First-principles data

Crystal  Space group  Case  Method  Calculated band gap [eV]  experiment
ordered Cd₀.₈Zn₀.₂Te  #82  -  N12-SX  1.6  Cd0.8Zn0.2Te (alloy, F-43m): band gap = 1.57 eV (300 K, optical transmission cut-on)
silver aluminate (AgAlO₂)  #122  (1 1 0) facet, t_film = 7.0 Å  HISS  3.5  bulk AgAlO2 (orthorhombic β, Pna21): band gap = 2.95 eV